Compound & Space group & Case & Functional & Remark & Result & expt. \\
\hline
RbNaZnS2 & C2/c & +3.6% shear strain between [010] and [100] & HSE & - & calculated E$_{g}$^dir 3.419 eV & - \\
LiTaIrAl & F-43m & - & GGA-PBEsol & - & calculated E$_{g}$^dir 1.314 eV & - \\
ordered InSe$_{0.75}$S$_{0.25}$ & R3m & at 1.5 GPa & LDA & - & calculated E$_{g}$^dir 0.319 eV & - \\
ordered Mg$_{0.4}$Zn$_{0.6}$S$_{0.6}$Te$_{0.4}$ & R3m & - & r²SCAN+rVV10 & - & calculated E$_{g}$^dir 1.113 eV & - \\
RaAuSF & P4/nmm & - & HISS & - & calculated E$_{g}$^dir 1.632 eV; m$_{h}$* (harmonic average over directions) 0.768 m0 & - \\
aluminum orthoniobate (AlNbO$_{4}$) & Cmmm & -1.5% uniaxial strain along [100] & DD-PBE0 & - & calculated E$_{g}$^dir 3.374 eV & - \\
Al$_{3}$NP$_{2}$ & P$\bar{4}$m2 & -1.5% uniaxial strain along [001] & r²SCANh & - & calculated E$_{g}$^dir 1.368 eV; total energy per atom referenced to zero strain 1.079 meV per atom; uniaxial stress (tension positive) -1.341 GPa & - \\
ordered Hg$_{0.2}$Zn$_{0.8}$Te & R3m & - & DD-r²SCANH+SOC & - & calculated E$_{g}$^dir 1.141 eV & - \\
copper monofluoride (CuF) & I4/mmm & - & HSE & doubtful & calculated E$_{g}$^dir 1.345 eV & - \\
ordered Cd$_{0.5}$Hg$_{0.5}$Se & I$\bar{4}$2d & - & HSEsol & - & calculated E$_{g}$^dir 0.511 eV & - \\
Sr$_{2}$CaGaN$_{3}$ & P4/mmm & +3.6% shear strain between [110] and [001] & r²SCAN0 & - & calculated E$_{g}$^dir 1.236 eV; total energy per atom referenced to zero strain 2.199 meV per atom; tangential stress 1.068 GPa & - \\
SrLiNaBr₄ & Cm & - & DD-RSH-CAM & - & calculated E$_{g}$^dir 7.374 eV & - \\
ordered Sr$_{0.5}$Ca$_{0.5}$O & P4/mmm & on the lattice of CaCdO2 & HSE & - & calculated E$_{g}$^dir 4.600 eV & - \\
PbP2O6 & C2/m & - & HSE & - & calculated E$_{g}$^dir 6.044 eV; m$_{h}$* (harmonic average over directions) 1.902 m0 & - \\
Rb$_{4}$HCl$_{3}$ & Cmmm & at 2 GPa & LDA & - & calculated E$_{g}$^dir 3.796 eV & - \\
NaTlFe$_{2}$O$_{4}$ & C2 & - & HSE & - & calculated E$_{g}$^dir 3.291 eV; maximum spin magnetic moment on a single atom 3.870 μ_B & - \\
La$_{4}$Se$_{3}$O$_{4}$ & Amm2 & - & r²SCAN+D3(BJ) & - & calculated E$_{g}$^dir 1.696 eV & optical gap = 1.9 eV (roughly, at an unstated temperature, by diffuse reflectance) \\
Cd$_{6}$ZnTe$_{7}$ & R3m & - & mBJ & - & calculated E$_{g}$^dir 1.718 eV & - \\
palladium diphosphide (PdP$_{2}$) & C2/c & - & r²SCAN & - & calculated E$_{g}$^dir 0.941 eV & - \\
Ba$_{4}$PbO$_{5}$ & I4 & - & evGW0@r²SCAN & - & calculated E$_{g}$^dir 3.777 eV & - \\
HfPtSSe$_{3}$ & P3m1 & +4.5% biaxial strain in the (0001) plane & r²SCAN+D3(BJ) & - & calculated E$_{g}$^dir 0.961 eV & - \\
ordered Ga$_{0.2}$Al$_{0.8}$P$_{0.4}$As$_{0.6}$ & I$\bar{4}$m2 & +0.75% uniaxial strain along [110] & LAK & - & calculated E$_{g}$^dir 2.153 eV & - \\
KLiSe & P4/nmm & - & HSE06@PBE & - & calculated E$_{g}$^dir 3.617 eV & - \\
ScRbGeCl₆ & P312 & - & HSE & - & calculated E$_{g}$^dir 4.457 eV & - \\
Sr$_{2}$SbBr & P4/mmm & - & HSE & - & calculated E$_{g}$^dir 0.654 eV & - \\
In$_{3}$Al$_{3}$P$_{5}$As & P3m1 & - & HSE & - & calculated E$_{g}$^dir 1.685 eV & - \\
wurtzite zinc monoxide & P6$_{3}$mc & - & GW (G₀W₀@PBE) & - & calculated E$_{g}$^dir 2.022 eV & band gap = 3.2 eV (bulk) \\
Na$_{3}$TeF & Pm$\bar{3}$m & +2.4% uniaxial strain along [111] & SCAN0 & - & calculated E$_{g}$^dir 4.473 eV & - \\
Cd2SnS2Te & P3m1 & - & HSE & - & calculated E$_{g}$^dir 1.049 eV; m$_{h}$* (harmonic average over directions) 0.344 m0; elastic modulus C$_{11}$ 20.69 GPa; elastic modulus C$_{12}$ 69.83 GPa; elastic modulus C$_{13}$ 34.13 GPa; elastic modulus C$_{33}$ 61.18 GPa & - \\
GaSCl & R3m & - & PBEsol+D3(BJ) & - & calculated E$_{g}$^dir 2.385 eV & - \\
Na2LiSe3 & Cm & - & GW (G₀W₀@HSE06) & - & calculated E$_{g}$^dir 3.012 eV & - \\
ordered AlAs$_{0.5}$Sb$_{0.5}$ & P$\bar{4}$m2 & -1.2% biaxial strain in the (001) plane & GGA-PBEsol & - & calculated E$_{g}$^dir 0.622 eV & - \\